First-principles data

r²SCAN run on EuNiH3 (Pm-3m) finished: V/N = 9 Å³/atom
r²SCAN run on Cu2IrMg8 (C2/m) finished: V/N = 18 Å³/atom
r²SCAN+rVV10 run on C13H14N4O5 (P-1) finished: V/N = 9 Å³/atom
r²SCAN run on Ga4IrSc5 (P4/mmm) finished: V/N = 18 Å³/atom
r²SCAN+rVV10 run on C2H3CuN4 (P21/c) finished: V/N = 9 Å³/atom; vs experiment: volume 9.71 Å³/atom (293 K, diffraction)
r²SCAN+rVV10 run on C16H16ClNO3 (P21) finished: V/N = 9 Å³/atom
r²SCAN+rVV10 run on SrEuZnTe3 (Cmcm) finished: V/N = 33 Å³/atom
r²SCAN run on Ni4LaSb12 (Im-3) finished: V/N = 24 Å³/atom
r²SCAN+U run on YCeK2O4 (P2/m) finished: V/N = 17 Å³/atom
r²SCAN+U run on VMgSi2O6 (C2/c) finished: V/N = 11 Å³/atom
r²SCAN run on Zn7Ir3 (C2/m) finished: V/N = 14 Å³/atom
r²SCAN+rVV10 run on CeSCl (Pbca) finished: V/N = 27 Å³/atom
r²SCAN run on Ru2NdBa3O9 (P63/m) finished: V/N = 15 Å³/atom; vs experiment: Ru2NdBa3O9 (P63/mmc): volume 14.96 Å³/atom (diffraction)
r²SCAN+rVV10 run on YCl2F (Immm) finished: V/N = 24 Å³/atom
r²SCAN+rVV10 run on PdAg2Cl5 (Cmcm) finished: V/N = 24 Å³/atom
r²SCAN+rVV10 run on TiPrCsS4 (P21/m) finished: V/N = 29 Å³/atom
r²SCAN run on GaZn2Ba (Amm2) finished: V/N = 24 Å³/atom
r²SCAN run on AlIrSi (Amm2) finished: V/N = 14 Å³/atom
r²SCAN+rVV10 run on LiHgCl3 (Cmc21) finished: V/N = 24 Å³/atom
r²SCAN run on Cu5Pd5La2 (Pmmm) finished: V/N = 17 Å³/atom
r²SCAN+U+rVV10 run on MgCo2Mn4O12 (C2) finished: V/N = 10 Å³/atom
r²SCAN run on NpCe2N4 (Pbam) finished: V/N = 15 Å³/atom
r²SCAN+rVV10 run on La4Sb2O (I4/mmm) finished: V/N = 29 Å³/atom
r²SCAN+rVV10 run on half-Heusler LaPtBi (F-43m) finished: V/N = 27 Å³/atom
r²SCAN+rVV10 run on NaBiGeCl6 (P42nm) finished: V/N = 27 Å³/atom
r²SCAN run on Sn4PdNi3Ca2 (P-4m2) finished: V/N = 20 Å³/atom
r²SCAN+rVV10 run on HfEuSb2 (R-3m) finished: V/N = 28 Å³/atom
r²SCAN run on NaCa2Si3O8(OH) (P-1) finished: V/N = 12 Å³/atom; vs experiment: volume 11.99 Å³/atom (diffraction)
r²SCAN run on Pd4Ni5 (I4/mmm) finished: V/N = 13 Å³/atom
r²SCAN+U run on MgCuO2 (Cmmm) finished: V/N = 10 Å³/atom
r²SCAN run on Zn2RhLa5 (Pbam) finished: V/N = 29 Å³/atom
r²SCAN run on Au3Cu4Pd2 (C2/m) finished: V/N = 14 Å³/atom